Simulation summary

## SnSb2Te4 (R-3m)
r2SCAN+rVV10 results
volume per atom: 33 Å3/atom
observed: volume = 31.94 Å³/atom (diffraction)

## lead titanium molybdenum oxide (Pb<sub>27</sub>Ti<sub>2</sub>MoO<sub>33</sub>) (P1, no. 1)
HSE06 results
calculated band gap: 0.0 eV

## ordered HgTe<sub>0.2</sub>Se<sub>0.8</sub> (1 1 8) (I-4m2, no. 119)
r2SCAN results
E<sub>surf</sub>: 0.2 J/m²

## niobium germanide (Nb<sub>3</sub>Ge<sub>2</sub>) (P4/mbm, no. 127), neutral vacant Nb site (VNb)
r2SCAN results
net magnetic moment of the vacancy supercell relative to the pristine supercell: 0.00 Bohr magnetons